First-principles data

r²SCAN run on cubic MnCoNiGa [F-43m] finished: total magnetic moment per atom = 1.26 Bohr magnetons per atom [expt.: saturation moment per atom 1.117 μB (5 K, SQUID magnetometry)]
HSEsol run on monoclinic ordered Cd0.25Zn0.75Te [Pm] finished: total magnetic moment per atom = 0.00 Bohr magnetons per atom
r2SCAN+rVV10 run on monoclinic TaS2Cl2 [C2/m] finished: total magnetic moment per atom = 0.00 Bohr magnetons per atom
r²SCAN run on tetragonal Ba2CuFeO6 [P4/mmm] finished: total magnetic moment per atom = 0.37 Bohr magnetons per atom
r2SCAN0 run on tetragonal lithium tetrafluoroborate [I-4] finished: total magnetic moment per atom = 0.00 Bohr magnetons per atom
r2SCAN+U run on rhombohedral GeVO3 [R-3] finished: total magnetic moment per atom = 0.00 Bohr magnetons per atom
r²SCAN run on rhombohedral magnesium bromate [R-3] finished: total magnetic moment per atom = 0.00 Bohr magnetons per atom
GGA-PBEsol run on trigonal NaY2CuSn2 [P3m1] finished: total magnetic moment per atom = 0.00 Bohr magnetons per atom
r2SCAN+rVV10 run on rhombohedral Re3S2Br5 [R3] finished: total magnetic moment per atom = 0.00 Bohr magnetons per atom
GGA-PBE run on orthorhombic Lu5Y2Ir2S2 [Imm2] finished: total magnetic moment per atom = 0.00 Bohr magnetons per atom
r²SCAN run on tetragonal GeIrO4 [I41md] finished: total magnetic moment per atom = 0.00 Bohr magnetons per atom
r²SCAN run on CsBaFe4As4 [P4/mmm] finished: total magnetic moment per atom = 0.00 Bohr magnetons per atom
r²SCAN run on monoclinic Sr2MgPoO6 [P21/c] finished: total magnetic moment per atom = 0.00 Bohr magnetons per atom
r²SCAN run on monoclinic Nb6IrSi [C2] finished: total magnetic moment per atom = 0.00 Bohr magnetons per atom
r²SCAN run on orthorhombic NpRuB4 [Pbam] (remark: the magnetic order is undecided) finished: total magnetic moment per atom = 0.61 Bohr magnetons per atom
r2SCAN+U run on monoclinic Li8V9O12(AsO4)7 [Pm] (remark: the magnetic order is undecided) finished: total magnetic moment per atom = 0.03 Bohr magnetons per atom
r²SCAN run on orthorhombic Ca2SiTeO6 [Cmc21] finished: total magnetic moment per atom = 0.00 Bohr magnetons per atom
r²SCAN run on monoclinic CaCu [P21/m] finished: total magnetic moment per atom = 0.00 Bohr magnetons per atom
r²SCAN run on tetragonal magnesium hexafluorosilicate [P42nm] finished: total magnetic moment per atom = 0.00 Bohr magnetons per atom
r²SCAN run on trigonal Gd3CON [P3m1] (remark: the magnetic order is undecided) finished: total magnetic moment per atom = 3.50 Bohr magnetons per atom
r²SCAN run on tetragonal Mn2TlSbSe [I4mm] finished: total magnetic moment per atom = 0.00 Bohr magnetons per atom
r2SCAN+rVV10 run on BaMnO2 [P4/mmm] finished: total magnetic moment per atom = 0.00 Bohr magnetons per atom
r2SCAN+rVV10 run on triclinic PdPtBr4 [P-1] finished: total magnetic moment per atom = 0.00 Bohr magnetons per atom
r²SCAN run on trigonal copper(I) chloride [P-3] finished: total magnetic moment per atom = 0.00 Bohr magnetons per atom
r2SCAN+U run on MnB4O7 [R-3] finished: total magnetic moment per atom = 0.00 Bohr magnetons per atom
r²SCAN run on KCr2OsO6 [C2221] (remark: the magnetic order is undecided) finished: total magnetic moment per atom = 0.30 Bohr magnetons per atom
GGA-PBE run on tetragonal Co2Pd5Sn [P4/mmm] finished: total magnetic moment per atom = 0.00 Bohr magnetons per atom
r²SCAN run on Tl4Ag2Se3 [C2/m] finished: total magnetic moment per atom = 0.00 Bohr magnetons per atom
r2SCAN+rVV10 run on tetragonal RbZn2GaAs3 [P42/mmc] finished: total magnetic moment per atom = 0.00 Bohr magnetons per atom
HSE06 run on tetragonal BaCaMo2O8 [I-4] finished: total magnetic moment per atom = 0.00 Bohr magnetons per atom
HSE06 run on hexagonal zinc titanium nitride [P63mc] finished: total magnetic moment per atom = 0.00 Bohr magnetons per atom
r2SCAN+rVV10 run on NaCaBi [Pnma] finished: total magnetic moment per atom = 0.00 Bohr magnetons per atom